Computed values

When Co4RuWSi4 (Cmmm) is calculated with DFT (LDA), the heat of formation is -0.23 eV per atom. When GeSiC$_{2}$ (P$\bar{4}$m2, tetragonal) (+2.4% biaxial strain parallel to (001)) is calculated with DFT-r2SCAN (remark: without LO-TO splitting), the maximum zone-center phonon frequency (no LO-TO splitting) is 756 cm^-1. When stannite copper manganese tin selenide (I$\bar{4}$2m, tetragonal) (+1% biaxial strain parallel to (001)) is calculated with DFT-r2SCAN (remark: without LO-TO splitting), the maximum zone-center phonon frequency (no LO-TO splitting) is 222 cm^-1. When YCuOS (P4/nmm) (at 5 GPa) is calculated with TASK, the theoretical minimum vertical band gap is 2.915 eV. We ran DFT-HSE06 on Ni$_{2}$GeO$_{4}$ (nickel germanate) (Fd$\bar{3}$m, cubic) (+2% equibiaxial strain in (001), other strain components zero) and found that its magnetic moment per atom is 0.57 μB per atom. We ran AM05 on SrMgAg5 (I-4m2) (remark: doubtful: it includes the strain energy of another functional's geometry) and found that its heat of formation is -0.18 eV per atom. When Co$_{2}$LaGeSi (I4mm, tetragonal) is calculated with vdW-DF3-opt2, the volume is 16.3 Å³/atom. We ran DFT-r2SCAN on Ni3InN (Pm-3m) and found that its N(E) within ~0.2 eV of E$_{F}$ is 0.347 states/eV per atom. We ran SevenNet-l3i5 (machine-learned potential) on Al$_{4}$GaP$_{2}$N$_{3}$ (C2, monoclinic) and found that its G$_{H}$ is 48.03 GPa, its E$_{VRH}$ is 124.9 GPa, its frequency of the highest optical mode at Γ in the computed cell is 562.3 cm^-1, its GaAl$_{4}$P$_{5}$–GaAl$_{4}$N$_{5}$ mixing energy (I$\bar{4}$ endmembers as reference) is 211.8 meV per atom, its Poisson's ratio (Hill) is 0.300 and its theoretical Vickers hardness (H$_{v}$, empirical model) is 7.253 GPa. We ran DFT-HSE06 on Ga$_{5}$N$_{3}$As$_{2}$ (R3m, rhombohedral) (+2% equibiaxial strain in (10$\bar{1}$0), other strain components zero) and found that its theoretical bandgap is 0.00 eV. When Zn$_{4}$HgTe$_{3}$S$_{2}$ (P1, triclinic) is calculated with DFT-HSE06 (remark: doubtful: it includes the strain energy of another functional's geometry), the HgZn$_{4}$S$_{5}$–HgZn$_{4}$Te$_{5}$ mixing energy (I$\bar{4}$ endmembers as reference) is 29.11 meV per atom. When SrO (strontium oxide) (P6$_{3}$/mmc, hexagonal) (initial structure: wurtzite) is calculated with DFT (LDA) (remark: without LO-TO splitting), the maximum zone-center phonon frequency (no LO-TO splitting) is 338 cm^-1. As measured, SrO (Fm-3m) has a highest zone-centre phonon of 227 cm⁻¹ (infrared dielectric response). When GaS (Fmm2) is calculated with RPA@r²SCAN, the heat of formation is -0.87 eV per atom. In experiments on GaS (P63/mmc), the formation enthalpy is -209.2 kJ/mol (298.15 K). We ran DFT-PBEsol on Ba3Al2Zn (P4/mmm) and found that its theoretical bandgap is 0.00 eV. When PtAu2In (I-4m2) is calculated with SevenNet-0 (machine-learned potential), the compression modulus is 148 GPa. We ran SOGGA on AlAu$_{2}$Ca (P6$_{3}$/mmc, hexagonal) and found that its heat of formation is -0.62 eV per atom. When AlGa$_{2}$ZnCa (I$\bar{4}$m2, tetragonal) is calculated with HISS, the C$_{33}$ is 171.9 GPa, the C$_{44}$ is 61.60 GPa, the Poisson's ratio (Hill) is 0.166, the longitudinal sound velocity v$_{l}$ (polycrystalline) is 5.523 km/s, the transverse wave speed c$_{T}$ in a polycrystalline solid is 3.496 km/s and the θ$_{D}$ from elastic constants is 426.7 K. We ran r²SCAN+D3(BJ) on NbTaAg$_{6}$S$_{8}$ (P$\bar{4}$m2, tetragonal) and found that its heat of formation is -0.57 eV per atom. When CAl$_{4}$Cl$_{6}$O (R3m, rhombohedral) is calculated with rVV10, the conduction-band effective mass is 1.58 m_0. When AlRuW$_{2}$ (I4/mmm, tetragonal) is calculated with SevenNet-l3i5 (machine-learned potential) (remark: without LO-TO splitting), the maximum zone-center phonon frequency (no LO-TO splitting) is 298 cm^-1. When SrLi$_{2}$GeS$_{4}$ (I$\bar{4}$2m, tetragonal) is calculated with OFR2, the theoretical bandgap is 2.24 eV. In the lab, it shows a band gap of 3.75 eV (tetragonal). We ran PBEsol on HSE06 bands+SOC on cubic aluminum phosphide (-1% biaxial strain parallel to (110)) and found that its isotropic average of the electron mobility at T = 300 K is 611.6 cm2/V·s, its average electron mobility μ$_{e}$ parallel to the strain plane at 300 K is 478.4 cm2/V·s, its electron mobility perpendicular to the strained plane at 300 K is 877.9 cm2/V·s, its isotropically averaged hole mobility (T = 300 K) is 150.1 cm2/V·s, its average hole mobility in the strained plane at 300 K is 203.2 cm2/V·s and its hole mobility perpendicular to the strained plane at 300 K is 43.80 cm2/V·s. Experiment gives unstrained AlP (zincblende, F-43m) an electron mobility of 80 cm²/(V s) (300 K, high purity). When α-As2Te3 (C2/m) (+1% biaxial strain in the (001) plane) is calculated with r²SCAN+D3(BJ) (remark: without LO-TO splitting), the maximum zone-center phonon frequency (no LO-TO splitting) is 203 cm^-1. Experiment gives unstrained As2Te3 (alpha, monoclinic, C2/m) a highest zone-centre phonon of 200 cm⁻¹ (powder, 300 K, Raman spectroscopy). We ran DFT-HSE06 on Ga$_{2}$AuLa$_{3}$ (P4/mmm, tetragonal) (-0.75% biaxial strain parallel to (001)) and found that its volume is 27.0 Å³/atom. We ran DFT-r2SCAN on Ti3Nb2AlRu6 (C2/m) and found that its mass density is 9.062 g/cc, its mean NN distance is 2.646 angstrom, its lattice parameter along the a axis is 8.727 angstrom, its lattice constant b is 6.176 angstrom, its lattice parameter c is 6.904 angstrom and its angle between the a and c axes of the conventional cell is 108.5 °. When NaLuS$_{2}$ (sodium lutetium sulfide) (R$\bar{3}$m, rhombohedral) is calculated with DFT-PBEsol, the static dielectric constant κ is 13.3. When Mg4LiAg2 (R-3m) is calculated with DFT-PBEsol, the heat of formation is -0.16 eV per atom. We ran DFT-PBEsol on ZrMgN$_{2}$ (I4$_{1}$/amd, tetragonal) and found that its heat of formation is -1.50 eV per atom. We ran PET-OMat-S (machine-learned potential) on Sn$_{2}$Pb$_{2}$Se$_{2}$STe (Cm, monoclinic) (+2% biaxial strain parallel to (001)) and found that its strain energy is 3.646 meV per atom and its average in-plane stress (σ$_{xx}$ + σ$_{yy}$)/2 (tensile > 0) is 0.900 GPa. When BeSnP2 (I-42d) is calculated with DFT-r2SCAN (remark: without LO-TO splitting), the maximum zone-center phonon frequency (no LO-TO splitting) is 569 cm^-1. When HgCd$_{2}$MgS$_{4}$ (I$\bar{4}$2m, tetragonal) (+1% biaxial strain parallel to (001)) is calculated with DFT-PBEsol (remark: doubtful), the one-third of the trace of the high-frequency dielectric tensor is 6.316 and the static refractive index n(0) averaged over directions is 2.513. When ZrSi2Ge (I4/mmm) is calculated with rev-vdW-DF2, the volume is 16.9 Å³/atom.